When a neutral C vacancy (site 1 of 2) in Ta5HfC6 in #12 (36-atom supercell, elemental reference states) is calculated with SevenNet-l3i5 (machine-learned potential), the formation energy is 0.78 eV.

We ran r2SCAN on the (11-20) face of AgPdMgSr in #160 (4.6 Å thick) and found that its D(E) averaged from about 0.2 eV below to about 0.2 eV above E_F is 0.374 states/eV per atom.

We ran PET-OMAD-S (machine-learned potential) on ZnLiLa2Cd8 in #25 and found that its atomic volume is 22.4 A^3/atom.

We ran r²SCAN+D3(BJ)+SOC on InZnLaMg in #216 and found that its atomic volume is 24.0 A^3/atom.

When the (110) face of AlFeCr2 in #216 (4.0 Å thick) is calculated with WC (remark: doubtful: it includes the strain energy of another functional's geometry), the E_surf is 2.39 J m⁻².

When Au replacing Ru in RuMoNb6 in #139 (substitution level 1/4) is calculated with optB86b-vdW (remark: doubtful: it includes the strain energy of another functional's geometry), the ΔE_sub is 0.88 eV.

We ran r2SCAN on the (001) face of Al3V2 in #213 (11.6 Å thick) and found that its work function is 4.24 eV.

We ran HSE06 on the (110) face of YK2O6I in #225 (5.8 Å thick) and found that its theoretical band-gap energy is 3.76 eV.

We ran r2SCAN on L12 GaFe3 and found that its atomic volume is 12.1 A^3/atom. When GaFe3 (Pm-3m) is measured, the volume is 12.67 Å³/atom (diffraction).

We ran PET-OMat-S (machine-learned potential) on the (11-20) face of Ga3PSb2 in #156 (6.3 Å thick) and found that its E_surf is 0.45 J m⁻².

We ran HSEsol on a slab model of the (110) surface of AlRhRuNb (approx. thickness 8 Å, Ga instead of the outermost Al) and found that its work function is 4.46 eV.

When AuMoZr2 in #123 is calculated with r2SCAN, the atomic volume is 19.2 A^3/atom.